Computed values

- MnNiBi (F-43m, cubic): DFT (r2SCAN) cell volume per atom 18.5 Å^3/atom
- SnGeS2 (Pmc21): DFT (r2SCAN) cell volume per atom 23.6 Å^3/atom
- PdPtAs (P-62m): DFT (r2SCAN) cell volume per atom 16.0 Å^3/atom
- KAlSe2 (I-42d): r²SCAN+rVV10 cell volume per atom 27.9 Å^3/atom
- KIrIn2 (Cmcm, orthorhombic): DFT (r2SCAN) cell volume per atom 26.7 Å^3/atom
- NaMnVO4 (C2/c, monoclinic): r²SCAN+U cell volume per atom 13.1 Å^3/atom; vs observed: NaMnVO4 (Pnma): volume = 12.49 Å³/atom (293 K, diffraction)
- CN2S2Cl2 (P21/m, monoclinic): r²SCAN+D4 cell volume per atom 19.6 Å^3/atom
- SmAgS2 (P-3m1, trigonal): vdW-DF-cx cell volume per atom 21.6 Å^3/atom
- seifertite (silicon dioxide) (Pbcn, orthorhombic): r²SCAN0 cell volume per atom 7.5 Å^3/atom; vs observed: SiO2 (P3121): volume = 12.58 Å³/atom (diffraction)
- Y2RuZn3 (Cmcm, orthorhombic): DFT (r2SCAN) cell volume per atom 18.1 Å^3/atom
- Y6Cu3Si7Br2 (P3m1, trigonal): DFT (PBE) cell volume per atom 21.7 Å^3/atom
- TaW3C4 (P-6m2, hexagonal): DFT (r2SCAN) cell volume per atom 10.7 Å^3/atom
- Ni2Ir2Be3B (Cmmm, orthorhombic): DFT (PBE) cell volume per atom 9.8 Å^3/atom
- RaCd2I4F2 (R-3m): r²SCAN+rVV10 cell volume per atom 31.7 Å^3/atom
- GdCdAlTiO6 (Pc, monoclinic): r²SCANh cell volume per atom 10.6 Å^3/atom
- LiLaMn2O6 (Pmc21, orthorhombic): DFT (r2SCAN) cell volume per atom 10.4 Å^3/atom